crystal; symmetry; case; method; remark; result; expt.
monoclinic Sn2CGe; Cm, monoclinic; -; optB88-vdW; -; calculated band-gap energy 0.0 eV; -
rhombohedral ordered SnSe0.5Te0.5; R-3m, rhombohedral; -; HSEsol; -; calculated band-gap energy 0.0 eV; -
cubic NaBaZrTaO6; F-43m, cubic; -; LDA; -; "density 6.587 g/cc; ⟨dNN⟩ 2.166 Å; unit cell dimension a 8.107 Å; mean distance between the tantalum site and the 6 closest atoms 1.979 Å"; -
triclinic Ca3Mn2TiO8; P1, triclinic; -; PBE+U; -; "unit cell dimension a 5.407 Å; lattice constant b 5.427 Å; c 11.82 Å"; -
K3Mo2Cl9; P63/mmc; -; MACE-MPA-0+D3(BJ) (machine-learned potential); -; mean atomic volume 26 Å^3/atom; K3Mo2Cl9 (P63/m): volume = 25.91 Å³/atom (diffraction)
orthorhombic VNiGe2Si2; F222, orthorhombic; -; GGA-PBE; -; "unit cell dimension a 4.571 Å; lattice constant b 7.991 Å; c 9.150 Å; density 6.181 g/cc; ⟨dNN⟩ 2.639 Å"; -
trigonal AlBiO4; P3221, trigonal; -; GGA-PBE; doubtful: it includes the strain energy of another functional's geometry; heat of formation -1.4 eV/atom; -
B2 CoAl; Pm-3m; at 3 GPa; LDA (VWN); -; "electronic density of states near the Fermi level (within about 0.2 eV) 0.399 states/eV per atom; average band velocity magnitude at EF 3.030 10⁵ m/s"; -